First-principles data

- alpha-beryllium sulfate: LDA V/N 11.2 Å³/atom [measured: volume 11.59 Å³/atom (diffraction)]
- tetragonal Ag$_{2}$RuSc$_{3}$ [P4/mmm], +1% uniaxial strain along [001]: vdW-DF3-opt2 V/N 18.5 Å³/atom